DFT results

| formula | symmetry | method | result | experimental value |
|---|---|---|---|---|
| alpha-cristobalite SiO2 | - | r2SCAN+rVV10 | mean atomic volume 13.5 Å³ per atom | volume = 14.27 Å³/atom (296 K, diffraction) |
| CsCu2Sb | P4212 | vdW-DF3-opt2 | volumetric mass density 5.61 g/cc; E_hull (compound itself excluded from the hull) 61 meV/atom; electronic density of states at the Fermi level N(E_F) 0.04 per eV per atom | - |
| GdTi4C2O4 | P2/c | DFT (r2SCAN) | B_0 190 GPa | - |
| Li2MoO4 | Fd-3m | r2SCAN+U | net spin moment 0.00 μ_B/atom | - |